DFT results

PtCo (P4/mmm), on the lattice of PdPt by PET-OMat-S (machine-learned potential) (remark: without LO-TO splitting) -> highest zone-center phonon 126 cm⁻¹
LiSbTi2S6 (R3), +0.75% uniaxial strain along [0001] by PBE -> energy relative to the unstrained cell 0.178 meV/atom, uniaxial stress, positive in tension 0.398 GPa
WTiO5 (Pmc21), +0.75% shear strain between [001] and [010] by PBEsol -> energy relative to the unstrained cell 0.062 meV/atom, shear stress 0.162 GPa
stishovite (silica) by AM05 -> calculated smallest direct gap 5.415 eV; vs experiment: optical gap = 8.75 eV (single crystal, 290 K, optical absorption threshold)